Simulation summary

| crystal | symmetry | case | method | remark | computed band gap [eV] | measured |
|---|---|---|---|---|---|---|
| Y5SbBi4 | I4/m | - | HSE06 | - | 0.0 | - |
| BaSrZn2O4 | Amm2 | - | DD-r²SCANH | - | 4.9 | - |
| Ti4CrN5 | I4/mmm | - | HISS | not the ground state | 0.0 | - |
| ScPtNiGa | P6_3mc | (10-10) facet, film thickness 10.8 Å | HISS+SOC | - | 0.0 | - |
| Ta3NbS10 | P1 | - | mBJ | - | 0.8 | - |
| ilmenite-type MgGeO3 | R-3 | (10-11) surface, 8.2 Å film | GW (G0W0 from r²SCAN) | - | 5.5 | bulk MgGeO3 (Pbca): optical gap = 5.68 eV (polycrystal, 295 K, diffuse reflectance) |
| Sc5PSe4 | I4/m | - | HSE06 | - | 0.0 | - |
| RbIF | I4/mmm | (101) facet, film thickness 8.1 Å | LDA | - | 1.4 | - |
| Ti5Se2S2 | C2/m | - | PBEsol | - | 0.0 | - |
| ScFe4Si2 | P4_2/mnm | - | HSE06 | - | 0.0 | - |
| Zr3Ru2Si4 | C2/m | (010) facet, film thickness 4.0 Å | HSE12 | - | 0.0 | - |
| Cs2BaHg2S4 | C2/m | - | HSE06 | - | 2.2 | - |
| Pd3Au2AgSn6 | C2/m | (100) facet, film thickness 19.8 Å | HISS | - | 0.0 | - |
| TiVNi2Si4 | I4/mmm | - | WC | - | 0.0 | - |
| AgInSn3 | C2/m | (001) surface, 5.8 Å film | HSE06 | - | 0.0 | - |
| Mg6Sn5Bi | Immm | (001) surface, 21.7 Å film | r²SCAN+D3(BJ) | - | 0.0 | - |
| Ti3Zn2Ga | Cmmm | (100) facet, film thickness 5.9 Å | HSE12s+SOC | - | 0.0 | - |
| Na2UI6 | R-3 | isolated sheet, 1-layer | HSE06+D3(BJ) | - | 2.7 | - |
| LiAg3Cl4 | I-42m | (100) surface, 8.7 Å film | HISS+SOC | - | 4.1 | - |
| Heusler NbCo2Al | - | (110) facet, film thickness 6.3 Å | HSE12s | - | 0.0 | - |
| Ti2MoGe2 | P4/mbm | (101) facet, film thickness 12.3 Å | HSE06 | - | 0.0 | - |
| Fe4Ni5PtCu2 | I4/mmm | - | r2SCAN | - | 0.0 | - |
| MnPd4Cu4 | - | (110)-oriented film, film thickness ~11 Å, plane indexed on the ordered lattice | vdW-DF2 | - | 0.0 | - |
| LaYAgCu | P4mm | (110) facet, film thickness 7.5 Å | r2SCAN | - | 0.0 | - |